Computed values

PET-OMAD-S+D3(BJ) (machine-learned potential) predicts that AlYO3 [P3m1] (at 2 gigapascals) has a volume of 11.2 Å³ per atom. In the lab, AlYO3 (P63/mmc) at ambient pressure shows a volume of 12.34 Å³/atom (diffraction).

DFT-PBEsol predicts that Ti2PtNiSi2 [Pmn2_1] has an electronic density of states near the Fermi level (within about 0.4 eV) of 0.472 states/eV per atom.